First-principles data

Within DFT-r2SCAN, trigonal Pt₂Si₃ [P3̄m1] is found to have an E_f of -0.3 eV/atom.

Experimentally, Pt2Si (I4/mmm) has a resistivity of 35.2 μΩ cm (film, 295 K, four-point probe). tetragonal Pt₂Si (+2.25% shear strain between [100] and [001]) was studied in DFT-PBEsol (remark: doubtful: the differences between the cells may be largely numerical noise or rounding), where its electrical resistivity at 300 K equals 4 uOhm cm.